Calculated properties

At the HSE12s level, trirutile-type nickel tantalate shows a largest on-site spin moment of 1.793 μ_B. When it is measured, the ordered moment is 1.6 μB (for Ni, 1.5 K, neutron powder diffraction).
According to DFT-HSE06, the (001) surface of LiCrGe2O6 (C2/c) (5.1 Å film) has a largest on-site spin moment of 2.489 μ_B.
At the DFT-PBEsol level, Hf replacing Y (Hf_Y) in NaYPO4F (C2/m) (1 in every 4 substituted) (remark: doubtful: differences from other cells or methods may come from unequal k-meshes, smearings or other settings) shows a largest on-site spin moment of 0.433 μ_B.
According to DFT-HSE06, Pu4O4ICl3 (I4mm) has a largest on-site spin moment of 4.353 μ_B.
According to DFT-PBEsol, TaCo2Ga (Fm-3m) (remark: doubtful: the smearing may have much effect on the result) has a largest on-site spin moment of 0.980 μ_B.
According to DFT-HSE06, the double perovskite La2CoPtO6 (010) surface (film thickness 8.7 Å) has a largest on-site spin moment of 2.941 μ_B.
At the PBEsol+U level, ZnIn2VO6 (zinc indium vanadium oxide) (P1) shows a largest on-site spin moment of 1.014 μ_B.
At the HSEsol level, Ti4CrN5 (titanium chromium nitride) (R-3m) shows a largest on-site spin moment of 2.380 μ_B.
At the DFT-PBEsol level, the (110) surface of K2MnHgCl6 (potassium manganese mercury chloride) (P-1) (film thickness 7.2 Å) (remark: not the ground state) shows a largest on-site spin moment of 4.211 μ_B.
At the DFT-PBEsol level, the (100) surface of K2CuVSe4 (potassium copper vanadium selenide) (Fddd) (film thickness 6.9 Å) (remark: doubtful: the run may have ended in a false, metastable or unconverged electronic or spin state) shows a largest on-site spin moment of 1.950 μ_B.
At the HSE12s level, intermetallic Hf2ZrCo3 (P4/mmm) (remark: doubtful) shows a largest on-site spin moment of 1.789 μ_B.
According to TASK, a sheet of MoTlOI4 (C2) (layer number N = 1) (remark: not the ground state) has a largest on-site spin moment of 1.033 μ_B.
According to DFT-HSE06, Cs2KMoBr4Cl2 (I4/mmm) has a largest on-site spin moment of 2.549 μ_B.
According to PBEsol+U, Li2VGeO5 (P4/nmm) has a largest on-site spin moment of 1.022 μ_B.
According to DFT (LDA), KH4MnO2Cl3 (P-1) has a largest on-site spin moment of 4.789 μ_B.
According to PBEsol+SOC, a (111) film of MoO2 (about 8 Å thick) (remark: doubtful) has a largest on-site spin moment of 1.681 μ_B and a max. abs. orbital moment on a single atom of 0.061 μ_B.
At the DFT-PBEsol level, Fe replacing Si (Fe_Si) in SiO2 (silica) (I-42d) (25% Fe-doped) (remark: doubtful: the cells may differ in a second way, such as a distortion that only some of them made, so their differences needn't come from the stated change) shows a largest on-site spin moment of 2.948 μ_B.
According to MS2, Fe3Si (triiron silicide) (Fm-3m) has a largest on-site spin moment of 2.425 μ_B. Measurements on Fe3Si (Fm-3m) find an ordered moment of 1.2 μB (for Fe).
At the DFT-HSE06 level, YVO3 (yttrium vanadium oxide) (Pnma) shows a largest on-site spin moment of 1.634 μ_B. When it is measured, the ordered moment is 1.72 μB (low-temperature perovskite phase (below 75 K), single crystal, for V, neutron diffraction magnetic refinement).
At the DFT-r2SCAN level, Rb2CoS2 (rubidium cobalt sulfide) (Ibam) (remark: not the ground state) shows a largest on-site spin moment of 2.440 μ_B.
At the DFT (LDA) level, the (100) surface of NaCuF3 (Pnma) (11.1 Å film) shows a largest on-site spin moment of 0.000 μ_B.
According to DFT-PBEsol, Cr2Si2O7 (C2/m) (remark: not the ground state) has a largest on-site spin moment of 2.551 μ_B.
According to DFT-PBEsol, rhombohedral lanthanum chromite has a largest on-site spin moment of 2.529 μ_B. In the lab, LaCrO3 (perovskite, Pnma) shows an ordered moment of 2.8 μB (for Cr).
According to DFT-r2SCAN, Ba2SrLaRuZnO8 (Amm2) has a largest on-site spin moment of 1.998 μ_B.
At the DFT-r2SCAN level, PbRuTeO6 (P312) shows a largest on-site spin moment of 1.272 μ_B.
According to DFT-r2SCAN, Eu replacing Ba (Eu_Ba) (site 2 of 3) in intermetallic Ba5Ga (P4/mmm) (1 in every 20 substituted) has a largest on-site spin moment of 7.019 μ_B.
At the DFT-r2SCAN level, beta-ferrous sulfate shows a largest on-site spin moment of 3.527 μ_B. As measured, FeSO4 (orthorhombic, Cmcm) has an ordered moment of 4.1 μB (for Fe, 4.2 K).
At the HSEsol level, TmMnO3 (Pnma) shows a largest on-site spin moment of 3.374 μ_B. In experiments on TmMnO3 (Pnma), the ordered moment is 3.75 μB (orthorhombic perovskite, for Mn, 2 K, neutron powder diffraction).
At the r2SCAN+D3(BJ)-ATM level, Ta replacing Ge (Ta_Ge) in argutite (germanium dioxide) (1 in every 8 substituted) (remark: doubtful: differences from other cells or methods may come from unequal k-meshes, smearings or other settings) shows a largest on-site spin moment of 0.419 μ_B.
According to PBEsol+SOC, the (110) surface of CrMn2Si (chromium manganese silicide) (P4/mmm) (film thickness 3.9 Å) (remark: doubtful) has a largest on-site spin moment of 1.954 μ_B and a max. abs. orbital moment on a single atom of 0.019 μ_B.
At the LDA+U level, the (001) surface of YFeF6 (Fm-3m) (8.2 Å film) shows a largest on-site spin moment of 4.295 μ_B.
At the DFT-HSE06 level, the EuFCl (100) surface (P4/nmm) (film thickness 6.0 Å) shows a largest on-site spin moment of 6.735 μ_B.